{"compound": "orthorhombic Ca2 H1 Ni9 Zn1", "space_group": "Cmm2", "method": "DFT (r2SCAN)", "largest atomic moment [μB]": 0.60, "magnetisation [T]": 0.21, "size of the spin polarisation at Fermi level [%]": 49, "lead of parallel spins over the best other order [meV per magnetic atom]": 16}
{"compound": "triclinic Co2 Hf5 Ni7 Sc5", "space_group": "P1", "method": "DFT (r2SCAN)", "largest atomic moment [μB]": 1.22, "magnetisation [T]": 0.05, "size of the spin polarisation at Fermi level [%]": 11, "lead of parallel spins over the best other order [meV per magnetic atom]": 8}
{"compound": "Fe4O5", "space_group": "I4/m", "method": "r2SCAN+U", "largest atomic moment [μB]": 3.70, "magnetisation [T]": 0.00, "lead of parallel spins over the best other order [meV per magnetic atom]": -89}
{"compound": "cubic In1 Mn1 Ni4", "space_group": "F-43m", "method": "DFT (r2SCAN)", "largest atomic moment [μB]": 3.98, "magnetisation [T]": 0.87, "size of the spin polarisation at Fermi level [%]": 28, "lead of parallel spins over the best other order [meV per magnetic atom]": 183.6}
{"compound": "tetragonal H2 Mn1", "space_group": "P4_12_12", "method": "DFT (r2SCAN)", "largest atomic moment [μB]": 3.41, "magnetisation [T]": 0.00, "lead of parallel spins over the best other order [meV per magnetic atom]": -30}
{"compound": "rhombohedral Fe8 Sn1", "space_group": "R-3", "method": "DFT (r2SCAN)", "largest atomic moment [μB]": 2.79, "magnetisation [T]": 2.14, "size of the spin polarisation at Fermi level [%]": 33, "lead of parallel spins over the best other order [meV per magnetic atom]": 260}
{"compound": "monoclinic Cr2 O5 V1", "space_group": "Cc", "method": "DFT (r2SCAN)", "largest atomic moment [μB]": 2.40, "magnetisation [T]": 1.02, "lead of parallel spins over the best other order [meV per magnetic atom]": 6.2}
{"compound": "orthorhombic Br2 Cu1", "space_group": "Pbca", "method": "r2SCAN+rVV10", "largest atomic moment [μB]": 0.38, "magnetisation [T]": 0.00, "lead of parallel spins over the best other order [meV per magnetic atom]": -37, "expt.": "Br2 Cu1 (C2/m): ordered moment = 0.39 μB (for Cu, 1.8 K, neutron powder diffraction)"}
{"compound": "AlOsO4", "space_group": "Cmmm", "method": "DFT (r2SCAN)", "largest atomic moment [μB]": 1.04, "magnetisation [T]": 0.00, "size of the spin polarisation at Fermi level [%]": 0.0, "lead of parallel spins over the best other order [meV per magnetic atom]": -41.4}
{"compound": "monoclinic Cr5 Mn1 O16", "space_group": "P2_1/c", "method": "DFT (r2SCAN)", "remark": "the magnetic order is undecided", "largest atomic moment [μB]": 2.40, "magnetisation [T]": 0.04, "lead of parallel spins over the best other order [meV per magnetic atom]": -14}
{"compound": "rhombohedral Cl3 W1", "space_group": "R-3c", "method": "r2SCAN+U", "largest atomic moment [μB]": 1.88, "magnetisation [T]": 0.00, "lead of parallel spins over the best other order [meV per magnetic atom]": -7}
{"compound": "monoclinic Co1 Li5 O4", "space_group": "C2", "method": "DFT (r2SCAN)", "largest atomic moment [μB]": 2.66, "magnetisation [T]": 0.00, "lead of parallel spins over the best other order [meV per magnetic atom]": -34}
{"compound": "orthorhombic Mn2 Pt3 Sb3 Zr1", "space_group": "Imm2", "method": "DFT (r2SCAN)", "largest atomic moment [μB]": 4.26, "magnetisation [T]": 0.56, "size of the spin polarisation at Fermi level [%]": 97, "lead of parallel spins over the best other order [meV per magnetic atom]": 42}
{"compound": "rhombohedral F1 Gd1 O1", "space_group": "R-3m", "method": "hybrid DFT (HSE06)", "largest atomic moment [μB]": 6.88, "magnetisation [T]": 0.00, "lead of parallel spins over the best other order [meV per magnetic atom]": -2}
{"compound": "monoclinic Fe1 Mn1 O6 Y2", "space_group": "P2_1/m", "method": "r2SCAN+U", "largest atomic moment [μB]": 3.91, "magnetisation [T]": 0.00, "lead of parallel spins over the best other order [meV per magnetic atom]": -95}
{"compound": "tetragonal Fe2 Gd1 Ge2", "space_group": "I4/mmm", "method": "r2SCAN+rVV10", "largest atomic moment [μB]": 7.07, "magnetisation [T]": 1.72, "size of the spin polarisation at Fermi level [%]": 3, "lead of parallel spins over the best other order [meV per magnetic atom]": 4}
{"compound": "orthorhombic Ba2 Fe1 Mo1 O6", "space_group": "Cmcm", "method": "DFT (r2SCAN)", "largest atomic moment [μB]": 3.68, "magnetisation [T]": 0.00, "size of the spin polarisation at Fermi level [%]": 0.0, "lead of parallel spins over the best other order [meV per magnetic atom]": -47, "expt.": "Ba2 Fe1 Mo1 O6 (Fm-3m): ordered moment = 4.1 μB (for Fe, 10 K, neutron powder diffraction), saturation moment per atom = 0.36 μB (powder, SQUID magnetometry)"}
{"compound": "orthorhombic Fe1 Ni1 S2", "space_group": "Pccm", "method": "r2SCAN+rVV10", "largest atomic moment [μB]": 2.69, "magnetisation [T]": 0.00, "size of the spin polarisation at Fermi level [%]": 0.0, "lead of parallel spins over the best other order [meV per magnetic atom]": -154.4}
{"compound": "monoclinic S4 V3", "space_group": "C2/m", "method": "DFT (r2SCAN)", "largest atomic moment [μB]": 1.84, "magnetisation [T]": 0.00, "size of the spin polarisation at Fermi level [%]": 0.0, "lead of parallel spins over the best other order [meV per magnetic atom]": -107}
{"compound": "Li4VF7", "space_group": "F-43m", "method": "r2SCAN+U", "remark": "the magnetic order is undecided", "largest atomic moment [μB]": 1.56, "magnetisation [T]": 0.16, "lead of parallel spins over the best other order [meV per magnetic atom]": 0.0}
{"compound": "GdPtIn2", "space_group": "Cmcm", "method": "DFT (r2SCAN)", "largest atomic moment [μB]": 7.12, "magnetisation [T]": 0.95, "size of the spin polarisation at Fermi level [%]": 34, "lead of parallel spins over the best other order [meV per magnetic atom]": 1}
{"compound": "trirutile LiV2F6", "method": "r2SCANh", "largest atomic moment [μB]": 1.91, "magnetisation [T]": 0.58}
{"compound": "orthorhombic Mg1 Mn4 Te5", "space_group": "Cmcm", "method": "r2SCAN+rVV10", "largest atomic moment [μB]": 4.38, "magnetisation [T]": 0.00, "lead of parallel spins over the best other order [meV per magnetic atom]": -138}
{"compound": "RbK2FeO5", "space_group": "I4/mcm", "method": "DFT (r2SCAN)", "largest atomic moment [μB]": 1.28, "magnetisation [T]": 0.07, "lead of parallel spins over the best other order [meV per magnetic atom]": -8}
{"compound": "tetragonal Cs1 Fe1 O4 Ti1", "space_group": "I-4", "method": "r2SCAN+U", "largest atomic moment [μB]": 3.76, "magnetisation [T]": 0.00, "lead of parallel spins over the best other order [meV per magnetic atom]": -8}
{"compound": "orthorhombic Ag2 F8 Na5", "space_group": "Immm", "method": "DFT (r2SCAN)", "largest atomic moment [μB]": 0.38, "magnetisation [T]": 0.00, "lead of parallel spins over the best other order [meV per magnetic atom]": -7.2}
{"compound": "rhombohedral Cr1 In1 O3", "space_group": "R3c", "method": "r2SCAN+U", "largest atomic moment [μB]": 2.46, "magnetisation [T]": 0.63, "lead of parallel spins over the best other order [meV per magnetic atom]": 1, "expt.": "Cr1 In1 O3 (Pnma): ordered moment = 2.5 μB (for Cr, at 1.5 K, by neutron diffraction, on a polycrystal)"}
{"compound": "cubic Cs1 Mn1 N2", "space_group": "Fd-3m", "method": "DFT (r2SCAN)", "remark": "the magnetic order is undecided", "largest atomic moment [μB]": 0.43, "magnetisation [T]": 0.00, "size of the spin polarisation at Fermi level [%]": 0.0, "lead of parallel spins over the best other order [meV per magnetic atom]": -1.9}
{"compound": "Ag4O3", "space_group": "C2/m", "method": "DFT (r2SCAN)", "largest atomic moment [μB]": 0.23, "magnetisation [T]": 0.00, "size of the spin polarisation at Fermi level [%]": 0.0, "lead of parallel spins over the best other order [meV per magnetic atom]": -8}
{"compound": "rhombohedral Fe2 Li1 O6 Ru1", "space_group": "R3", "method": "r2SCAN+rVV10", "largest atomic moment [μB]": 3.69, "magnetisation [T]": 0.83, "lead of parallel spins over the best other order [meV per magnetic atom]": 59}
{"compound": "tetragonal Fe1 O6 Ru1 Sr2", "space_group": "P4/mmm", "method": "r2SCAN+U", "largest atomic moment [μB]": 3.86, "magnetisation [T]": 0.00, "size of the spin polarisation at Fermi level [%]": 0.0, "lead of parallel spins over the best other order [meV per magnetic atom]": -67.1}
{"compound": "tetragonal Cl6 Os1 Tl2", "space_group": "I4/mmm", "method": "r2SCAN+rVV10", "largest atomic moment [μB]": 1.14, "magnetisation [T]": 0.00}